{"formula": "ordered AlP₀.₅As₀.₅(112̄0) surface", "sg": "R3m", "case": "slab thickness = 6.0 Å", "xc": "revPBE+D3(BJ)", "electron affinity [eV]": 5.0}
{"formula": "NiMo₃", "sg": "Pm3̄m", "xc": "DFT-PBEsol", "formation enthalpy [eV atom⁻¹]": 0.1}
{"formula": "TiSiO4", "sg": "Cmmm", "case": "(100) surface, 6.3 Å film", "xc": "DFT-PBE", "computed Eg (direct) [eV]": 3.356}
{"formula": "sapphire (Al₂O₃)", "case": "(0001)-oriented surface, slab thickness = 8.7 Å", "xc": "HSE06@PBE", "computed energy gap [eV]": 6.4, "observed": "bulk Al2O3 (R-3c): band gap = 8.8 eV"}